Simulation summary

titanite (CaTiSiO5) (C2/c) by a Pourbaix diagram (r2SCAN, with tabulated energies of ions and oxides) => log10 of its solubility in mol/kg at pH 13 and 1 V -4.1
monoclinic RbCr3O6 (C2/m) by r2SCAN => net moment 0.70 μB/atom
tetragonal BaRu2Ge2 (I4/mmm) by r2SCAN => density 7.56 g/cm³, cohesive energy 4.99 eV/atom, states at Fermi level 0.37 per eV per atom
monoclinic TlCuMnS2 (Cc) by r2SCAN => largest atomic moment 4.00 μB, magnetisation 0.00 T, lead of parallel spins over the best other order -160 meV per magnetic atom